Simulation summary

Ir3Nb2Mg (P4/mmm), (101)-oriented surface, 11.3 Å film | DFT-HSE06 | electronic density of states near the Fermi level (within about 0.2 eV): 0.445 states/eV per atom
L12 TiPd3 (Pm-3m), Au substituting for Ti, 1 in 8 | vdW-DF3-opt1 (remark: doubtful) | energy of substitution: 1.73 eV
Mn2As (dimanganese arsenide) (F-43m), (110)-oriented surface, 5.8 Å film | PBEsol+DMFT | largest long-lived d-shell local moment in the paramagnetic state: 3.254 μB | largest instantaneous d-shell magnetic moment: 3.476 μB
W11NbTa4 (P-4m2) | PET-MAD-S 1.6 (machine-learned potential) | formation energy from the elements: -0.07 eV atom⁻¹
CrMoTa4 (P4/mmm), (110)-oriented surface, 6.7 Å film | DFT-r2SCAN | average nearest-neighbor distance ⟨d_NN⟩: 2.661 angstrom | distance between the top and bottom atomic planes of the slab: 4.497 angstrom | shortest interatomic distance: 2.587 angstrom
Ni8SnAs2 (P-1) | PET-OMat-S (machine-learned potential) | min. optical phonon freq. at Γ (imag. as negative): 63.89 1/cm
TaNb3Mo4 (Pmmm) | AM05 | electronic density of states near the Fermi level (within about 0.4 eV): 0.720 states/eV per atom
Ag2SiTe3 (Cc) | DFT-PBEsol | min. optical phonon freq. at Γ (imag. as negative): 21.38 1/cm
chalcopyrite zinc silicon arsenide, Si-site B, 1 in 8 | DFT-PBEsol | calculated largest E_g near the Fermi energy: 1.018 eV | calculated ε(lowest unoccupied) − ε(highest occupied): 0.000 eV [observed: undoped ZnSiAs2 (chalcopyrite, I-42d): band gap 1.74 eV (298 K, pseudodirect)]
Ag5Cu4 (Fmm2), (010) surface, 17.6 Å film | SCAN+rVV10 (remark: doubtful: it includes the strain energy of another functional's geometry) | γ_surf: 1.33 J m⁻²
Li2SiTeSe2 (Cmc21) | PET-OMat-S+D3(BJ) (machine-learned potential) | formation energy from the elements: -0.76 eV atom⁻¹
InGa2PAs2 (P3m1), C substituting for P (site 2 of 2), 1 in 8 | DFT-r2SCAN | energy of substitution: 3.19 eV
MoW2TaSe8 (P-6m2), neutral vacancy on the Se sublattice (site 2 of 4), 36-atom cell | GFN1-xTB (tight binding) | electronic density of states near the Fermi level (within about 0.4 eV): 0.310 states/eV per atom
SrPt3P (C2/m), Al substituting for Pt (12-fold site), 1 in 18 | DFT-PBEsol | energy of substitution: 0.05 eV
In2CuAgSe4 (I-42m), (100)-oriented surface, 11.8 Å film | DFT-HSE06 | calculated VBM–CBM gap: 0.98 eV [observed: In2CuAgSe4 (alloy, I-42d): band gap 1.14 eV (film, optical absorption)]
Li2SrGeS4 (I-42m), (100) surface, 6.5 Å film | SOGGA | E_vac − E_VBM: 6.50 eV